Simulation summary

Calculations on LaCrSe2Cl (Cmcm) with r2SCAN yield a V/N of 24.0 Å3/atom.
Calculations on Lu2GeO5 (C2/c) with HSE06 yield a V/N of 13.8 Å3/atom.
Calculations on SmCd2Ga2 intermetallic (Imma) with r2SCAN yield a V/N of 21.2 Å3/atom.
With r2SCAN, we obtain for Fe4Se5 (iron selenide) (P4/n) a V/N of 24.2 Å3/atom.
With r2SCAN, we obtain for HfTiN2 (hafnium titanium nitride) (I41/amd) a V/N of 10.7 Å3/atom.
With PBE, we obtain for orthorhombic antiperovskite Ca3GeO (Pnma) a V/N of 21.3 Å3/atom. As measured, it has a volume of 21.12 Å³/atom (diffraction).
With PBE, we obtain for Ho3Tl2 intermetallic (P4/mbm) a V/N of 28.8 Å3/atom.
With r2SCAN, we obtain for ThRe2C3 (thorium rhenium carbide) (Cmmm) a V/N of 14.2 Å3/atom.
With r²SCAN+U, we obtain for V2F9 (vanadium fluoride) (P1) a V/N of 12.9 Å3/atom.
With r²SCAN+rVV10, we obtain for Sr3Sc2O5Cl2 (I4/mmm) a V/N of 16.4 Å3/atom.
With HSE06, we obtain for Pb2MgF6 (lead magnesium fluoride) (P-3m1) a V/N of 13.3 Å3/atom.
Calculations on Pt2C2O2Cl3 (P1) (no spin) with r²SCAN+D4 yield a V/N of 20.0 Å3/atom.
With r²SCAN+rVV10, we obtain for TaBO4 (I41/amd) a V/N of 8.8 Å3/atom. As measured, it has a volume of 8.82 Å³/atom (diffraction).
Calculations on MoO3 (molybdenum oxide) (P21/c) with r²SCAN+rVV10 yield a V/N of 12.9 Å3/atom. Experiment gives MoO3 (Pnma) a volume of 12.69 Å³/atom (diffraction).
With r²SCAN+rVV10, we obtain for NaOH·3H2O (Pc) a V/N of 7.4 Å3/atom.
With r²SCAN+U, we obtain for Li2Mn3GaO8 (lithium manganese gallium oxide) (C2/m) a V/N of 10.0 Å3/atom.